r2SCAN gives tetragonal HfNb2Si2Zr (I4mm, tetragonal) a volume of 18 Å³/atom.
r2SCAN gives CaNiGa (P4/nmm) a volume of 20 Å³/atom.
r²SCAN+rVV10 predicts that rhombohedral CeLa3Na4Se8 (R-3m, rhombohedral) has a volume of 28 Å³/atom.
r²SCAN+U gives PbUCl6 (P-31c) a volume of 32 Å³/atom.
r²SCAN+U gives PdCrTaO6 (P42nm) a volume of 11 Å³/atom.
r²SCAN+U predicts that monoclinic NaFe2Mo2O8(OH)·H2O (Cm, monoclinic) has a volume of 12 Å³/atom.
r²SCAN+rVV10 predicts that triclinic Br8Na2NbTl (P-1, triclinic) has a volume of 30 Å³/atom.
r²SCAN+rVV10 gives monoclinic C2H5N4Cl (P21, monoclinic) a volume of 11 Å³/atom. In the lab, it shows a volume of 11.28 Å³/atom (293 K, diffraction).